DFT results

jacobsite (manganese ferrite), at the r2SCAN+U geometry / HISS / computed least direct gap: 2.46 eV
RbCuZrSe3 [Cmcm], at the r2SCAN+rVV10 geometry / B3LYP / computed least direct gap: 1.39 eV [observed: band gap 0.95 eV (diffuse reflectance)]
zinc blende boron antimonide / SCAN / computed least direct gap: 2.65 eV
hexagonal lanthanum oxysulfide [P-3m1] / RPBE / computed least direct gap: 3.26 eV
pyrochlore ytterbium titanate / HSEsol / computed least direct gap: 4.17 eV
langasite-type STGS / r2SCAN0 / computed least direct gap: 7.18 eV
Rb4Ge(P2S6)2 [C2/c], at the r2SCAN+rVV10 geometry / mBJ / computed least direct gap: 2.94 eV
sulvanite Cu3VS4 [P-43m] / LDA / computed least direct gap: 1.44 eV
orthorhombic lanthanum indate [Pnma], structure from r2SCAN relaxation / G0W0@r2SCAN / computed least direct gap: 4.70 eV
AsSeI [P21/c] / HSE06 (remark: it relaxed far from the starting structure) / computed least direct gap: 2.60 eV
wurtzite cadmium sulphide, at the r2SCAN+rVV10 geometry / evGW0 / computed least direct gap: 2.63 eV [observed: band gap 2.42 eV (bulk)]
Ba2YGaTe5 [Cmc21], at the r2SCAN+rVV10 geometry / G0W0@r2SCAN / computed least direct gap: 1.55 eV [observed: band gap 1.08 eV (powder, diffuse reflectance)]
AgCd2GaS4 [Pmn21] / AM05 / computed least direct gap: 1.11 eV [observed: band gap 2.28 eV (single crystal, 297 K, optical absorption edge)]
Cs2SnP2Se6 [P21/c], on the r2SCAN+rVV10 structure / B3LYP (remark: it relaxed far from the starting structure) / computed least direct gap: 3.10 eV [observed: band gap 2.06 eV (monoclinic)]
Mn5Si3O12 garnet / r2SCAN+D3 (remark: D3 may have made this false) / computed least direct gap: 1.20 eV
BaPd(IO3)4 [P1], structure from r2SCAN relaxation / r2SCANh / computed least direct gap: 3.42 eV [observed: band gap 1.97 eV (UV-vis diffuse reflectance)]
zinc-blende AlP [F-43m] / r2SCANh / computed least direct gap: 4.44 eV [observed: smallest direct gap 3.63 eV (zincblende, 4 K, optical)]
Cs2CdGe3S8 [P212121] / r2SCAN / computed least direct gap: 2.73 eV [observed: band gap 3.38 eV (orthorhombic)]
monoclinic gallium(III) sulfide / r2SCANh / computed least direct gap: 3.00 eV [observed: band gap 3.2 eV]
farringtonite Mg3(PO4)2 [P21/c] / PBEsol / computed least direct gap: 5.18 eV
tetragonal thallium indium ditelluride [I4/mcm], at the r2SCAN+rVV10 geometry / B3LYP / computed least direct gap: 1.54 eV
rock salt manganese(II) oxide [Fm-3m], at the r2SCAN+U geometry / r2SCAN0 / computed least direct gap: 4.83 eV
K2WO4 [C2/m] / MS2 / computed least direct gap: 5.09 eV
Cs2KMnF6 [Fm-3m] / r2SCAN0 / computed least direct gap: 4.93 eV